According to HISS, Sb2CrO2S3 (I4/mmm) (spins alternating (101) planes) has a density of states within about 0.4 eV of the Fermi level of 0.282 states/eV per atom and a largest spin moment on one atom of 2.915 μB.

At the MS-PBEl level, Nb5Ir7 (Pmm2) (+1.2% biaxial strain in the (001) plane) shows a density of states within about 0.4 eV of the Fermi level of 0.817 states/eV per atom.

At the r2SCAN level, Sc3PS2 (C2/c, no. 15) shows a density of states within about 0.4 eV of the Fermi level of 0.413 states/eV per atom.

According to r2SCAN, intermetallic Pt2PdFe9 (P4/mmm, no. 123) has a density of states within about 0.4 eV of the Fermi level of 0.862 states/eV per atom, a spin polarisation near the Fermi level of -68.69 % and a largest spin moment on one atom of 2.974 μB.

At the r2SCAN level, gold chromium telluride (AuCrTe2) (Cm, no. 8) (remark: not the ground state) shows a density of states within about 0.4 eV of the Fermi level of 0.314 states/eV per atom and a largest spin moment on one atom of 3.371 μB.

According to PBEsol, intermetallic Gd3Al (P4mm, no. 99) (remark: not the ground state) has a density of states within about 0.4 eV of the Fermi level of 1.482 states/eV per atom and a largest spin moment on one atom of 7.229 μB.

According to WC, intermetallic SrCaNi8Sn4 (I422, no. 97) has a density of states within about 0.4 eV of the Fermi level of 0.749 states/eV per atom.

According to PBEsol, Zr6CN4O (C2, no. 5) ((001) in-plane biaxial strain of +1.5%) has a density of states within about 0.4 eV of the Fermi level of 0.311 states/eV per atom, an energy relative to the unstrained cell of 7.398 meV/atom and a mean in-plane stress, positive in tension of 6.433 GPa.

At the rMS-RPBEl level, NbPt4Se8Te2 (P3m1, no. 156) ((0001) in-plane biaxial strain of +2.4%) shows a density of states within about 0.4 eV of the Fermi level of 0.355 states/eV per atom.

According to r2SCAN, intermetallic CuRh5Al9 (R3, no. 146) (at p = 3 GPa) has a density of states within about 0.4 eV of the Fermi level of 0.406 states/eV per atom.

At the GFN1-xTB (tight binding) level, Zr3TaSe8 (R-3m) (remark: doubtful: it relaxed to a cell whose proportions differ from the given one's by over 8%) shows a density of states within about 0.4 eV of the Fermi level of 0.654 states/eV per atom.

At the SG4 level, Au3Ag4Cu2Bi3 (P3m1) (remark: doubtful) shows a density of states within about 0.4 eV of the Fermi level of 0.289 states/eV per atom.

According to MN15-L, gold indium bismuth antimonide (Au9In3Bi2Sb) (R3, no. 146) has a density of states within about 0.4 eV of the Fermi level of 0.324 states/eV per atom.

At the optB88-vdW level, titanium tin niobium selenide (TiSn2NbSe8) (P3m1, no. 156) ((0001) in-plane biaxial strain of -3%) shows a density of states within about 0.4 eV of the Fermi level of 0.310 states/eV per atom.

At the PBEsol level, lanthanum copper antimonide (LaCuSb) (P63/mmc, no. 194) (at the lattice parameters of LaAuSb) shows a density of states within about 0.4 eV of the Fermi level of 0.190 states/eV per atom.

At the r²SCAN+rVV10 level, lead bismuth sulfide (Pb2Bi2S5) (P-3m1, no. 164) shows a density of states within about 0.4 eV of the Fermi level of 0.423 states/eV per atom.

At the optPBE-vdW level, Nb3Cr5C4 (P4mm) (spins alternating (110) planes) shows a density of states within about 0.4 eV of the Fermi level of 0.590 states/eV per atom and a largest spin moment on one atom of 1.597 μB.

At the LDA level, intermetallic MnCoNi2 (Pmmm, no. 47) ((001) in-plane biaxial strain of +0.75%) shows a density of states within about 0.4 eV of the Fermi level of 1.379 states/eV per atom and a largest spin moment on one atom of 2.586 μB.

Measurements on UCu2Si2 (I4/mmm) find an ordered moment of 2 μB (for U, neutron powder diffraction). At the PBEsol+SOC level, uranium copper silicide (UCu2Si2) (I4/mmm, no. 139) shows a density of states within about 0.4 eV of the Fermi level of 1.236 states/eV per atom, a largest spin moment on one atom of 1.690 μB and a largest orbital moment on one atom, in size of 2.199 μB.

According to r2SCAN, lutetium copper selenide (LuCu6Se8) (Fm-3m, no. 225) has a density of states within about 0.4 eV of the Fermi level of 0.328 states/eV per atom, a shear modulus (Hill average) of 13.34 GPa, a Young's modulus (Hill average) of 37.21 GPa, an elastic constant C11 of 81.26 GPa, an elastic constant C12 of 47.87 GPa and an elastic constant C44 of 11.47 GPa.

According to HISS, calcium ruthenium lead oxide (CaRuPb2O6) (R-3, no. 148) (ordering with R-3 symmetry, 57% of pairs unlike) (remark: doubtful: the run may have ended in a false, metastable or unconverged electronic or spin state) has a density of states within about 0.4 eV of the Fermi level of 0.177 states/eV per atom and a spin polarisation near the Fermi level of 95.40 %.

According to HISS, C14 TiCr2 (-3% biaxial (0001) strain at constant perpendicular cell length) has a density of states within about 0.4 eV of the Fermi level of 0.398 states/eV per atom, an energy relative to the unstrained cell of 42.60 meV/atom and a mean in-plane stress, positive in tension of -18.97 GPa.

At the TM level, Cd6S2SeTe3 (C2/m, no. 12) shows a density of states within about 0.4 eV of the Fermi level of 0.245 states/eV per atom.

At the r2SCAN level, scandium palladium antimonide (ScPd2Sb) (P63/mmc, no. 194) shows a density of states within about 0.4 eV of the Fermi level of 0.536 states/eV per atom and an energy relative to the Fm-3m structure of 22.37 meV/atom.

At the PBEsol level, intermetallic Ta2MoPd9 (P4/mmm, no. 123) (+3.6% biaxial (001) strain at constant perpendicular cell length) shows a density of states within about 0.4 eV of the Fermi level of 0.892 states/eV per atom, a spin polarisation near the Fermi level of 31.89 % and a mean in-plane stress, positive in tension of 14.01 GPa.

According to optB86b-vdW, scandium titanium lead nitride (ScTiPbN) (P-3m1, no. 164) (ordering with P-3m1 symmetry, 0% of pairs unlike) has a density of states within about 0.4 eV of the Fermi level of 0.505 states/eV per atom.

According to r2SCAN, Nb6Co7 μ phase (at p = 5 GPa) has a density of states within about 0.4 eV of the Fermi level of 1.110 states/eV per atom, a spin polarisation near the Fermi level of -16.32 % and a largest spin moment on one atom of 1.787 μB.

At the EV93 level, SrMoO3 (Imma) (-1.6% biaxial strain in the (001) plane) shows a density of states within about 0.4 eV of the Fermi level of 0.394 states/eV per atom.

At the rev-vdW-DF2 level, Zr2Se3Te (C2/m) shows a density of states within about 0.4 eV of the Fermi level of 0.234 states/eV per atom.

At the HSE06 level, intermetallic TaV2Rh3Ni6 (C2/m, no. 12) ((100) in-plane biaxial strain of +3%) shows a density of states within about 0.4 eV of the Fermi level of 0.495 states/eV per atom, an energy relative to the unstrained cell of 30.56 meV/atom and a mean in-plane stress, positive in tension of 12.77 GPa.

At the r2SCAN level, intermetallic TaNb2Mo3 (I4/mmm, no. 139) shows a density of states within about 0.4 eV of the Fermi level of 0.698 states/eV per atom.

According to SG4, cubic palladium diselenide (at p = 6 GPa) has a density of states within about 0.4 eV of the Fermi level of 0.538 states/eV per atom.